DFT results

We ran MACE-MPA-0 (machine-learned potential) on V3CN2 (R32, #155) (remark: without LO-TO splitting) and found that its ω_max(Γ) is 496 cm⁻¹. We ran GFN1-xTB (tight binding) on Ga2PAs (P3m1, #156) (remark: without LO-TO splitting) and found that its ω_max(Γ) is 301 cm⁻¹. In experiments on InP (F-43m), the highest zone-centre phonon is 306.9 cm⁻¹ (zinc blende (B3), confocal micro-Raman). We ran GFN1-xTB (tight binding) on InP (remark: without LO-TO splitting) and found that its ω_max(Γ) is 332 cm⁻¹. When Li2AuGa (F-43m) (at 5 GPa) is calculated with DFT-r2SCAN (remark: without LO-TO splitting), the ω_max(Γ) is 427 cm⁻¹. We ran DFT-PBE on MoPb2 (P6222, #180) (remark: without LO-TO splitting) and found that its ω_max(Γ) is 150 cm⁻¹. Experimentally, Si0.75Ge0.25 (diamond-type random alloy, Fd-3m) has a highest zone-centre phonon of 502 cm⁻¹ (film, 300 K, Raman scattering). We ran Tersoff (force field) on GeSi3 (P2/m, #10) ((100) biaxial strain, ε = -2.4%) (remark: without LO-TO splitting) and found that its ω_max(Γ) is 550 cm⁻¹. When Ti2MnSn (Fm-3m, #225) is calculated with PET-OMat-S (machine-learned potential) (remark: without LO-TO splitting), the ω_max(Γ) is 241 cm⁻¹. In the lab, unstrained Te (P3221) shows a highest zone-centre phonon of 142 cm⁻¹ (Raman). We ran PET-OMAD-S (machine-learned potential) on t-Te (uniaxial [1-100] strain of +2.25%, laterally clamped) (remark: without LO-TO splitting) and found that its ω_max(Γ) is 129 cm⁻¹. When RuNi3Ge2Si2 (Pm, #6) is calculated with MACE-MPA-0 (machine-learned potential) (remark: without LO-TO splitting), the ω_max(Γ) is 349 cm⁻¹. When unstrained CoAl2O4 (Fd-3m) is measured, the highest zone-centre phonon is 755 cm⁻¹ (single crystal, Raman). We ran rigid-ion Morse (force field) on CoAl2O4 (Fd-3m, #227) ((001) biaxial strain, ε = +1.2%) (remark: without LO-TO splitting) and found that its ω_max(Γ) is 926 cm⁻¹. When ZrSnSe4 (P-4m2, #115) is calculated with PET-MAD-S 1.6 (machine-learned potential) (remark: without LO-TO splitting), the ω_max(Γ) is 236 cm⁻¹. When GaAlN2 (P4/mmm, #123) ((001) biaxial strain, ε = +0.8%) is calculated with DFT-PBEsol (remark: without LO-TO splitting), the ω_max(Γ) is 651 cm⁻¹. We ran MACE-MPA-0 (machine-learned potential) on HfSiS (P4/nmm) (remark: without LO-TO splitting) and found that its ω_max(Γ) is 301 cm⁻¹. As measured, Si0.5Ge0.5 (diamond-type random alloy, Fd-3m) has a highest zone-centre phonon of 490 cm⁻¹ (film, 300 K, Raman scattering). When wurtzite SiGe is calculated with DFT-PBE (remark: without LO-TO splitting), the ω_max(Γ) is 396 cm⁻¹. We ran MACE-MPA-0+D3(BJ) (machine-learned potential) on LaAlH6 (R-3m, #166) (remark: without LO-TO splitting) and found that its ω_max(Γ) is 1659 cm⁻¹. We ran SevenNet-l3i5 (machine-learned potential) on PNbS4 (I-4, #82) ((001) biaxial strain, ε = +2%) (remark: without LO-TO splitting) and found that its ω_max(Γ) is 386 cm⁻¹.